| crystal | space group | case | method | remark | result | measured |
|---|---|---|---|---|---|---|
| YVO₄ (yttrium vanadate) | I4₁/amd, #141 | - | HSE06+D3 | - | static k value 10.9 | static permittivity 11.03 (polycrystal, microwave TE01δ resonator) |
| Ba₆Al₄(B₆O₁₃)(B₆O₁₄)(BO₃)₂ | P1̄, #2 | - | revPBE | - | length of lattice vector a 7.165 angstrom; unit cell dimension b 14.281 angstrom; unit-cell parameter c 14.990 angstrom; angle between the b and c axes 87.11 deg; β 88.86 deg; γ 84.38 deg | - |
| BiMg₂VO₆ | Pnma, #62 | - | r2SCAN0 | - | length of lattice vector a 12.202 angstrom; unit cell dimension b 5.409 angstrom; unit-cell parameter c 7.856 angstrom | - |
| ZnTe (zinc telluride) | - | on the r2SCAN+rVV10 structure | G0W0 from PBE | - | calculated lowest direct bandgap 2.34 eV | band gap 2.28 eV (zincblende, 300 K) |
| α-trimagnesium diantimonide | - | - | HSE06+D3 | - | calculated lowest direct bandgap 1.84 eV | - |
| SrBi₂O₆ | P3̄1m, #162 | - | r²SCAN | - | formation energy per atom -1.49 eV/atom | - |
| holmium ferrite perovskite | - | - | r2SCAN+D4 | in its own antiferromagnetic order; 4f moments left out | total magnetic moment per atom 0.00 Bohr magnetons per atom | saturation moment per atom 0.0082 μB (orthoferrite, in a saturating field, weak ferromagnetic moment of canted antiferromagnet) |
| AuGa₂ | Fm3̄m, #225 | - | MS2 | - | orientation-averaged shear modulus G 20.1 GPa; aggregate Young's modulus 56.0 GPa; polycrystalline Poisson's ratio ν 0.396; c11 107 GPa; c12 80.6 GPa; c13 80.6 GPa | - |
| FeB-type YNi | Pnma | - | PBE0 | - | length of lattice vector a 6.903 angstrom; unit cell dimension b 4.332 angstrom; unit-cell parameter c 5.327 angstrom | a = 7.156, b = 4.124, c = 5.515 Å (diffraction, on the paper's own axes) |
| plattnerite (plumbic oxide) | - | - | revPBE+D3 | - | formation energy per atom -0.79 eV/atom | formation enthalpy -65 kcal/mol (291 K) |
| Pd (palladium) | - | - | vdW-DF-cx | - | longitudinal sound velocity 4.69 km s⁻¹; transverse elastic wave velocity 2.08 km s⁻¹; Debye temp. 282 K | longitudinal speed of sound 4540 m/s (fcc, 293 K), transverse speed of sound 1.958 km/s (298 K, quasi-isotropic), Debye temperature 275 K (from elastic constants, elastic constants extrapolated to 0 K) |
| kotoite (trimagnesium diborate) | - | - | PBE+D3 | - | mean atomic volume 9.3 A^3/atom | volume 9.29 Å³/atom (diffraction) |
| K2EuGeSe5 | P21/c | - | vdW-DF2 | it relaxed far from the starting structure; in its own antiferromagnetic order | total magnetic moment per atom 0.00 Bohr magnetons per atom | - |
| PtTe | R3̄m, #166 | - | revTPSS | - | longitudinal sound velocity 2.88 km s⁻¹; transverse elastic wave velocity 1.48 km s⁻¹; Debye temp. 169 K | - |
| monoclinic germanium monophosphide | C2/m, #12 | on the r2SCAN+rVV10 structure | mBJ | - | calculated lowest direct bandgap 1.22 eV | band gap 0.9 eV |
| orthorhombic calcium dibromide | - | - | revPBE+D3 | - | mean atomic volume 31.8 A^3/atom | volume 32.74 Å³/atom (diffraction) |
| β-tripotassium hexafluoroaluminate | - | - | B3LYP | - | mean atomic volume 15.8 A^3/atom | - |
| B1 hafnium(IV) carbide | - | - | r2SCAN+rVV10, corrected for spin-orbit coupling | - | formation energy per atom -1.12 eV/atom | formation enthalpy -230.1 kJ/mol (298 K) |
| MgAgAs-type ErPdSb | - | - | SCAN | - | formation energy per atom -1.28 eV/atom | - |
| wurtzite-derived zinc silicon nitride | - | - | r2SCAN+D3 | - | formation energy per atom -1.02 eV/atom | - |
| KEuSiS₄ | P2₁, #4 | - | r²SCAN | - | formation energy per atom -1.49 eV/atom | - |
| Ba2V4Te3O18 | C2/c | - | revTPSS | - | length of lattice vector a 19.931 angstrom; unit cell dimension b 5.680 angstrom; unit-cell parameter c 14.902 angstrom; β 99.13 deg | - |
| LiGdF4 | I41/a | - | r2SCAN, at 300 K with vibrations | - | mean atomic volume 12.6 A^3/atom | - |
| pyrochlore yttrium dititanate | - | - | r2SCAN0 | the highest of several | long-wavelength LO phonon frequency ωLO 767 cm-1 | - |